First-principles data

At the PET-OMat-S (machine-learned potential) level, AsCCr4Zn2 (space group P-3m1) shows a volume of 12.3 Å³/atom.

In experiments on SiC (R3m), the volume is 10.34 Å³/atom (diffraction). At the PBEsol level, 84R-SiC (space group R3m) shows a volume of 10.3 Å³/atom.

According to r2SCAN, LuZn2 (space group P6/mmm) has a volume of 18.6 Å³/atom.

According to SevenNet-l3i5 (machine-learned potential), Mn4C (space group Pm-3m) has a volume of 10.7 Å³/atom.

According to PET-MAD-S 1.6 (machine-learned potential), S6Ta3Tl2 (space group R32) has a volume of 22.0 Å³/atom.

At the PBEsol level, CdMg4S6Zn (space group P2/m) (at 8 GPa) shows a volume of 16.2 Å³/atom.

According to HSE06, B2Ga2Ru3 (space group Cmmm) (uniaxial [001] strain of +2.4%) has a volume of 11.3 Å³/atom.

At the PET-MAD-S 1.6 (machine-learned potential) level, BaCa2Sn4SrZn4 (space group C2/m) shows a volume of 27.3 Å³/atom.

Experimentally, C6H4Br2S (P21/c) at ambient pressure has a volume of 14.62 Å³/atom (173 K, diffraction). According to PET-MAD-S 1.6+D3(BJ) (machine-learned potential), C6H4Br2S (space group P2_1/c) (at 0.5 GPa) has a volume of 13.6 Å³/atom.

According to LDA, GeSe2 (space group I-42d) (at 2 GPa) (remark: doubtful: it relaxed to a cell whose proportions differ from the given one's by over 8%) has a volume of 23.5 Å³/atom.

At the LDA level, BeTe3Zn2 (space group Cmc2_1) shows a volume of 24.8 Å³/atom.

According to PET-OMat-S (machine-learned potential), ordered InP0.25Sb0.75 (space group R3m) (uniaxial [0001] strain of -1.5%) has a volume of 33.6 Å³/atom.